Calculated properties

MoF₅ (space group C2/m, no. 12) by LAK → lattice parameter a 9.369 angstrom, unit-cell edge length b 14.094 angstrom, c 4.916 angstrom, angle β between lattice vectors a and c 98.96 °; vs lab value: a = 9.472, b = 14.12, c = 5.086 Å (single crystal, 100 K, single-crystal XRD, on the paper's own axes)
MnGeAs2 (space group I-42d) by MS2 → lattice parameter a 5.776 angstrom, c 10.972 angstrom
B2 ScIr (space group Pm-3m) by SCAN → total magnetic moment per atom 0.00 μ_B/atom
BaPd(IO₃)₄ (space group P1, no. 1) by PBE0 → calculated direct band gap 4.76 eV; vs lab value: band gap 1.97 eV (UV-vis diffuse reflectance)
Na₂Be₄(B₂O₅)(BO₃)₂ (space group P1, no. 1) by RPBE → ΔE_f -2.37 eV atom⁻¹
LuAg2 (space group I4/mmm) by PET-OMATPES (a learned potential that was trained on r²SCAN), at its own relaxed structure and not DFT's → volume per atom 20.0 A^3/atom
PbFeO(BO₃) (space group Pnma, no. 62) by LDA → volume per atom 10.6 A^3/atom; vs lab value: volume 12.39 Å³/atom (293 K, diffraction)
Li2GeO3 (space group Cmc21) by r2SCAN → static dielectric constant κ 6.3; vs lab value: static permittivity 9.5
NaI (space group Fm-3m), on the r2SCAN+rVV10 structure by RPA → cohesive energy per atom 2.64 eV atom⁻¹; vs lab value: cohesive energy 2.5 eV per atom (NaCl structure)
GdRu2 (space group P63/mmc) by optB88-vdW → volume per atom 18.0 A^3/atom
Mn₃Ta₂O₈ (space group I4₁/a, no. 88), at the r2SCAN+U geometry by CAM-B3LYP → calculated direct band gap 6.98 eV
skutterudite EuOs₄Sb₁₂ by HSE06 → Debye temperature 298 K; vs lab value: Debye temperature 304 K (filled skutterudite, single crystal, calorimetric, fitted together with an Einstein mode)
tetragonal CsO₂ by SCAN → total magnetic moment per atom 0.33 μ_B/atom
Rh2TiSn (space group I4/mmm) by r2SCAN → lattice parameter a 4.120 angstrom, c 7.311 angstrom
matlockite-type SrClF (space group P4/nmm) by r2SCAN → ΔE_f -3.61 eV atom⁻¹
B20 RuGe (space group P2₁3, no. 198) by r²SCAN+rVV10 → lattice parameter a 4.838 angstrom; vs lab value: a = 4.846 Å (FeSi type, x-ray diffraction)
rock-salt RbCl by r²SCAN+rVV10 → aggregate shear modulus 8.69 GPa, Young's modulus (isotropic average) 22.6 GPa, orientation-averaged Poisson's ratio 0.298, single-crystal elastic constant C11 46.5 GPa, single-crystal elastic constant C12 4.6 GPa, single-crystal elastic constant C13 4.6 GPa; vs lab value: shear modulus 7.73 GPa (rock salt, 300 K, Hill average from single-crystal stiffnesses, ultrasonic pulse), Young's modulus 19.73 GPa (NaCl structure, polycrystal, 298 K, Voigt-Reuss-Hill average of single-crystal constants, from single-crystal elastic constants), Poisson's ratio 0.297 (isotropic average of measured elastic constants), C11 36.1 GPa (cubic, 298 K), C12 6.2 GPa (rock salt, single crystal)
Heusler Co₂FeGe by rev-vdW-DF2 → lattice parameter a 5.696 angstrom; vs lab value: a = 5.751 Å (polycrystal, XRD)
CdI2-type TiCl₂ (space group P3̄m1, no. 164) by SCAN → ΔE_f -1.82 eV atom⁻¹; vs lab value: formation enthalpy -513.8 kJ/mol (298 K)
CrF₃ (space group R3̄c, no. 167) by vdW-DF2 → ΔE_f -2.98 eV atom⁻¹; vs lab value: formation enthalpy -1159 kJ/mol (hexagonal, 298 K)
ErPdSb (space group F-43m) by SCAN → aggregate shear modulus 55.6 GPa, Young's modulus (isotropic average) 142 GPa, orientation-averaged Poisson's ratio 0.278, single-crystal elastic constant C11 175 GPa, single-crystal elastic constant C12 72.8 GPa, single-crystal elastic constant C13 72.8 GPa; vs lab value: Young's modulus 123 GPa (half-Heusler, polycrystal, PEM)
MgCu2 (space group Fd-3m) by PBE → ΔE_f -0.15 eV atom⁻¹; vs lab value: formation enthalpy -33.9 kJ/mol (MgCu2 type (C15), 298 K)
2H-WSe₂ by r²SCAN+rVV10 (remark: without LO-TO splitting) → maximum zone-center phonon frequency (no LO-TO splitting) 310 cm-1; vs lab value: highest zone-centre phonon 310 cm⁻¹ (resonant Raman scattering)
rock-salt TiN (space group Fm-3m) by r²SCAN0 → lattice parameter a 4.204 angstrom; vs lab value: a = 4.242 Å (rock-salt, relaxed)